First-principles data

| Compound | Symmetry | measured | Theory | Remark | Lattice constant a [Å] | Lattice constant b [Å] | Lattice constant c [Å] | Density [g/cm³] | Mean distance to the nearest neighbour [Å] | Mean spacing of the layers [Å] |
|---|---|---|---|---|---|---|---|---|---|---|
| CuC<sub>2</sub>N<sub>2</sub>S<sub>2</sub> | No. 2 | a = 3.916, b = 5.656, c = 6.068 Å (triclinic chain structure, 295 K, synchrotron powder XRD, on the paper's own axes), density 2.356 g/cm³ | PBE+D3(BJ) | not the ground state | 3.869 | 5.456 | 6.018 | 2.514 | 1.406 | 5.922 |